At the PBEsol level, WAl<sub>5</sub> (R32) ((10-10) plane strained biaxially by +1%) shows a V/N of 15.4 A^3/atom.

According to GFN1-xTB (tight binding), In<sub>3</sub>Al<sub>2</sub>P<sub>5</sub> (R3m) ((11-20) plane strained biaxially by -3%) has a V/N of 23.7 A^3/atom.

At the vdW-DF2 level, GaIn<sub>4</sub>As<sub>2</sub>Sb<sub>3</sub> (I-4m2) shows a V/N of 35.6 A^3/atom.

At the HSE06+D3 level, CaBeP<sub>2</sub>Te<sub>3</sub>Se<sub>3</sub> (P1) shows a V/N of 29.1 A^3/atom.

At the PBEsol level, In<sub>3</sub>Al<sub>2</sub>BP<sub>6</sub> (P3m1) (pressure: 6 GPa) shows a V/N of 20.0 A^3/atom.

At the PBEsol level, Mg<sub>2</sub>Sc<sub>6</sub>O (Fm-3m) ((001) plane strained biaxially by -2.4%) shows a V/N of 19.7 A^3/atom.

At the rSCAN level, SiGe<sub>7</sub> (P-4m2) (pressure: 3 GPa) shows a V/N of 21.7 A^3/atom.

At the r2SCAN level, Ga<sub>3</sub>AlAs<sub>3</sub>Sb (R3m) ((0001) plane strained biaxially by -2.4%) shows a V/N of 23.4 A^3/atom.

At the PBEsol level, Ca2GdIr (Cmcm) shows a V/N of 28.4 A^3/atom.

At the PBEsol level, Cu4Cd2HfSnS8 (Amm2) (-0.8% uniaxial strain along [100]) shows a V/N of 20.6 A^3/atom.

According to r2SCAN, La<sub>2</sub>Ni<sub>2</sub>Au (Cmmm) has a V/N of 21.4 A^3/atom.

At the HSE06 level, Cs2PdHgBr6 (I4/mmm) (-2% uniaxial strain along [100]) shows a V/N of 36.4 A^3/atom.

At the r2SCAN level, Sc<sub>3</sub>Cu<sub>2</sub>Ag<sub>3</sub> (P-62m) shows a V/N of 18.0 A^3/atom.

At the SevenNet-0+D3(BJ) (machine-learned potential) level, C3Cl3N3 (C2/c) shows a V/N of 17.4 A^3/atom. Experimentally, C3Cl3N3 (Pmmn) has a volume of 21.63 Å³/atom (diffraction).

According to r2SCAN, C<sub>3</sub>Si<sub>7</sub> (Cm) has a V/N of 13.6 A^3/atom.

At the r2SCAN+D3(BJ)+SOC level, S<sub>2</sub>As<sub>2</sub>O<sub>9</sub> (P2<sub>1</sub>/c) (pressure: 2 GPa) shows a V/N of 12.7 A^3/atom. In the lab, S2As2O9 (P21/c) at ambient pressure shows a volume of 14.13 Å³/atom (diffraction).